Pb2ScSbO6 (P4/mmm), ε_biax = +3.6% in the (100) plane by r²SCAN+rVV10 => volume 13.9 Å³/atom
Al2GaLuO6 (R3) by HSE06@PBE => calculated smallest direct gap 5.606 eV
ordered Ga0.5In0.5Sb (P3m1), ε_biax = -1% in the (0001) plane by LDA => strain normal to the (0001) plane 0.491 %
MgCdAl4O8 (F-43m), on the lattice of MgZnAl4O8 by GGA-PBEsol => calculated band gap 3.90 eV
WTiC (P3m1) by GGA-PBEsol => density of states within about 0.2 eV of the Fermi level 0.344 states/eV per atom, mean Fermi velocity 2.223 10⁵ m/s, shear modulus (Hill average) 125.1 GPa, Young's modulus (Hill average) 322.9 GPa, elastic constant C11 475.1 GPa, elastic constant C12 171.3 GPa
EuPdSi (P213) by PBE+U => magnetic moment 0.00 μB/atom
ordered Tl3Si0.5Ge0.5F7 (Cmmm), 4.5 GPa by GGA-PBEsol => hole mass (harmonic mean over directions) 1.055 m_e
K3Cl2Br (I4/mmm), +3% [110] uniaxial strain, lateral dimensions fixed by PET-OMAD-S (machine-learned potential) (remark: without LO-TO splitting) => highest zone-center phonon 142 cm-1
low-temperature 2H-barium manganese trioxide by MACE-MPA-0 (machine-learned potential) => volume 14.6 Å³/atom [lab value: volume 13.46 Å³/atom (diffraction)]
ReCd2C2 (Imm2) by GGA-PBE => density of states within about 0.2 eV of the Fermi level 0.393 states/eV per atom
Al2In4P3As3 (Cm) by PET-OMat-S (machine-learned potential) => lowest optical phonon at the zone centre (negative if imaginary) 44.56 cm⁻¹
Cu2MnBa2O5 (Cmmm) by PBE+U => formation energy -1.94 eV/atom
Al6P5As (P3m1) by rSCAN => hole mass (harmonic mean over directions) 0.408 m_e
AlGa2N3 (P3m1), +2.4% [11-20] uniaxial strain, lateral dimensions fixed by LDA => hole mass (harmonic mean over directions) 0.630 m_e, energy relative to the unstrained cell 7.052 meV/atom, uniaxial stress, positive in tension 8.578 GPa
NbSeS, nanosheet by GGA-PBE => formation energy -0.96 eV/atom
palmierite-type Sr3P2O8, ε_biax = +1.6% in the (0001) plane by LDA => hole mass (harmonic mean over directions) 1.897 m_e, energy relative to the unstrained cell 3.410 meV/atom, mean in-plane stress, positive in tension 3.044 GPa